Crystal, Symmetry, Case, Method, Remark, Result, experiment
WMoSe4, P-6m2, +2% biaxial strain in the (0001) plane, DFT-LDA, -, calculated smallest direct gap 1.191 eV, "unstrained WMoSe4 (alloy, P63/mmc): smallest direct gap = 1.6 eV (80 K, reflectance)"
orthorhombic NiGe, Pnma, -, GGA-PBEsol, -, density of states within about 0.4 eV of the Fermi level 0.342 states/eV per atom, -
CoCuAl2, "R3m, No. 160", -, EAM (force field), doubtful: it relaxed to a cell whose proportions differ from the given one's by over 8%, shear modulus (Hill average) 34.79 GPa; Young's modulus (Hill average) 92.20 GPa; elastic constant C11 138.1 GPa; elastic constant C12 63.05 GPa; elastic constant C13 57.95 GPa; elastic constant C33 158.3 GPa, -
LaYO3, P-3m1, +2.4% biaxial strain in the (0001) plane, DFT-LDA, without LO-TO splitting, top optical phonon 558 cm-1, -
ordered Mg0.5Hg0.5I2, "P-4m2, No. 115", "ε_biax = +1.5% in the (001) plane, all other strains zero", PBE+D3(BJ), -, mean distance to the nearest neighbour 2.799 Å; shortest distance from I to its first shell of neighbours 2.757 Å; longest distance from I to its first shell of neighbours 2.842 Å, -
face-centered cubic Pd, -, -, GGA-PBE, -, volume 15.3 Å³/atom, volume = 14.71 Å³/atom (diffraction)
YAlO3, R32, -, GGA-PBE, -, elastic constant C33 225.1 GPa; elastic constant C44 69.02 GPa; Poisson's ratio (Hill average) 0.312; longitudinal speed of sound in a polycrystal 7.593 km/s; transverse speed of sound in a polycrystal 3.972 km/s; elastic Debye temperature 583.8 K, "YAlO3 (Pnma): longitudinal speed of sound = 8.13 km/s (at room temperature, from the elastic moduli and density); YAlO3 (perovskite structure, Pnma): transverse speed of sound = 4.57 km/s (polycrystal)"
PbGa4, "P4/nbm, No. 125", -, MACE-MPA-0 (machine-learned potential), -, bulk modulus 41 GPa, -
W2Mo, "Fmmm, No. 69", -, rSCAN, -, density of states within about 0.2 eV of the Fermi level 0.468 states/eV per atom, -
Ge2Si, "P3m1, No. 156", uniaxial strain ε = +1.5% along [11-20], GGA-PBE, doubtful, mean electron mass 0.29 m_e, -
HfNi12Ga3, P4/mmm, +2% biaxial strain in the (001) plane, PET-OMat-S (machine-learned potential), -, volume 11.9 Å³/atom, -
BaZrO2, "R3m, No. 160", -, GGA-PBE, -, volume 21.0 Å³/atom, -
CdSn3Se4, "P4mm, No. 99", -, DFT-LDA, -, volume 25.3 Å³/atom, -
Cd2Sn2GeO8, "C2/m, No. 12", -, MACE-MPA-0 (machine-learned potential), -, shear modulus (Hill average) 36.04 GPa; Young's modulus (Hill average) 97.44 GPa; Poisson's ratio (Hill average) 0.352; longitudinal speed of sound in a polycrystal 5.154 km/s; transverse speed of sound in a polycrystal 2.463 km/s; elastic Debye temperature 340.1 K, -
PtGa4, Fmmm, -, GGA-PBE, -, energy of formation -0.31 eV/atom, -
ScBN2, "P3m1, No. 156", -, r²SCAN, -, energy of formation -0.88 eV/atom, -
PbSnSe2, R-3m, -, GGA-PBEsol, -, lowest optical phonon at the zone centre (negative if imaginary) 43.42 cm⁻¹, -
BC2N, "P2221, No. 17", uniaxial strain ε = -1% along [001], DFT-LDA, -, volume 5.7 Å³/atom, -
ordered Sn0.5Ge0.5TiO4, "P3, No. 143", external pressure of 3 GPa, GLLB-SC, -, hole mass (harmonic mean over directions) 3.620 m_e, -
CoCu3Al3, "Imm2, No. 44", "biaxial ε∥ = +0.75%, (100) plane", GGA-PBEsol, doubtful, "mean in-plane stress, positive in tension 1.662 GPa", -
ordered Ta0.375Nb0.625N, "P3m1, No. 156", "biaxial ε∥ = -1.6%, (0001) plane", r²SCAN, -, volume 10.6 Å³/atom, -
Ba2NdSbO6, "R-3, No. 148", uniaxial strain ε = -3.6% along [0001], GGA-PBEsol, -, net moment 0.30 μB/atom, -
ZrNiSi2, "Pmc21, No. 26", "biaxial ε∥ = +1%, (100) plane", r²SCAN, -, lattice constant a 2.921 Å; lattice constant b 6.882 Å; lattice constant c 6.024 Å; density 5.653 g/cm³; mean distance to the nearest neighbour 2.455 Å; shortest distance from Zr to its first shell of neighbours 2.755 Å, -
Ta3W2C5, Immm, +1% biaxial strain in the (001) plane, GGA-PBE, -, longest distance from W to its first shell of neighbours 2.239 Å; strain normal to the (001) plane -0.692 %, -
K2NaGaP2, Ibam, +1.5% uniaxial strain along [010], GGA-PBE, -, longest distance from P to its first shell of neighbours 2.483 Å; mean transverse strain -0.419 %, -
AlAs, Fm-3m, on the lattice of AlP, revPBE+D3(BJ), -, bulk modulus 164 GPa, "unstrained AlAs (zincblende, F-43m): bulk modulus = 77.9 GPa"
B2 NiGa, -, -, revTPSS, -, volume 11.8 Å³/atom, volume = 12.02 Å³/atom (diffraction)
Ba2Ta2O7, "Imma, No. 74", "ε_biax = +2.25% in the (010) plane, all other strains zero", PET-MAD-S 1.6 (machine-learned potential), -, "energy relative to the unstrained cell 15.05 meV/atom; mean in-plane stress, positive in tension 6.912 GPa", -
Mo3VS8, P-6m2, -3% biaxial strain in the (0001) plane, PBE+D3(BJ), -, "density of states within about 0.4 eV of the Fermi level 0.190 states/eV per atom; spin polarisation near the Fermi level -12.15 %; largest spin moment on one atom 0.576 μB; energy relative to the unstrained cell 27.75 meV/atom; mean in-plane stress, positive in tension -8.934 GPa", -
LiMnNbO4, "Imma, No. 74", -, DFT-LDA, not the ground state, density of states within about 0.4 eV of the Fermi level 0.367 states/eV per atom; largest spin moment on one atom 3.014 μB, -
IrRhNiAl3, P4mm, -, DFT-LDA, -, volume 12.5 Å³/atom, -
VFe4ZnO8, "Imm2, No. 44", -, r²SCAN, -, largest spin moment on one atom 4.050 μB, -